## BaSnF4 (P4/nmm), sheet, 2 layers
revPBE+D3(BJ) results
valence band maximum below the vacuum level: 5.54 eV

## HfTeSe, isolated sheet
HSE06 results
valence band maximum below the vacuum level: 4.99 eV

## (11-20)-oriented MgZn2O3 surface (P3m1, no. 156), 9.7-Å-thick slab
PBEsol results
valence band maximum below the vacuum level: 5.68 eV

## (0001)-oriented β-Sn3N4 surface, 6.9-Å-thick slab
PBE results
valence band maximum below the vacuum level: 5.32 eV
measured: Sn3N4 (Fd-3m): ionisation energy = 5.9 eV (film)

## (0001)-oriented HfC surface (P6_3/mmc, no. 194), 7.0-Å-thick slab
r²SCAN results
valence band maximum below the vacuum level: 4.13 eV

## GaAlAs2 (Pmn21), (100) surface, 8.1 Å film
PW91 results
valence band maximum below the vacuum level: 5.41 eV

## (11-20)-oriented B2NP surface (R3m, no. 160), 13.0-Å-thick slab
r²SCAN results
valence band maximum below the vacuum level: 4.66 eV

## SnPb3S2Se2, isolated sheet
WC results
remark: doubtful
valence band maximum below the vacuum level: 4.50 eV

## rhombohedral Sb2Te3, isolated sheet, 1 monolayer
LDA results
valence band maximum below the vacuum level: 5.21 eV

## (11-20)-oriented Al2CS surface (R-3m, no. 166), 6.4-Å-thick slab
PBEsol results
valence band maximum below the vacuum level: 4.72 eV

## HfO2, (100) thin film, about 12 Å thick, with sulfur in place of the outermost oxygen
HSE06@PBE results
valence band maximum below the vacuum level: 7.12 eV

## Si2Ge2H, isolated sheet, H → F in the outermost H layer
r²SCAN results
valence band maximum below the vacuum level: 7.42 eV

## thortveitite (Sc2Si2O7) (C2/m), (110) surface, 10.3 Å film
PBE results
valence band maximum below the vacuum level: 7.18 eV

## (001)-oriented Na2S surface (Pnma, no. 62), 12.5-Å-thick slab
HSE06@PBE results
valence band maximum below the vacuum level: 4.66 eV

## (11-20)-oriented CdHgSSe surface (R3m, no. 160), 6.4-Å-thick slab
r²SCAN results
valence band maximum below the vacuum level: 5.81 eV

## Ga2Te3 (Cc), (010) surface, 19.3 Å film
HSE06@PBE results
valence band maximum below the vacuum level: 5.28 eV

## (110)-oriented chalcopyrite AgInS2 surface, 4.2-Å-thick slab
LDA results
valence band maximum below the vacuum level: 6.23 eV

## HgP4 (P21/c), (010) surface, 13.0 Å film
LDA results
valence band maximum below the vacuum level: 5.09 eV

## CdHg2Zn2Te5 (Imm2), (010) surface, 4.5 Å film
PBEsol results
valence band maximum below the vacuum level: 5.07 eV

## BiSbSTe2 (R3m), sheet, 2 layers
r²SCAN+rVV10 results
remark: doubtful
valence band maximum below the vacuum level: 5.11 eV

## (010)-oriented Li4AlTaO6 surface (Amm2, no. 38), 10.3-Å-thick slab
LDA results
valence band maximum below the vacuum level: 5.44 eV

## SnSb2Te4, neutral Te vacancy (6-fold site) in a sheet, 28-atom cell
PBE+D3 results
remark: doubtful
valence band maximum below the vacuum level: 4.29 eV

## PbO, sheet
HSE06@PBE results
valence band maximum below the vacuum level: 5.38 eV

## (11-20)-oriented SnGeSeTe surface (R3m, no. 160), 8.4-Å-thick slab
WC results
valence band maximum below the vacuum level: 4.65 eV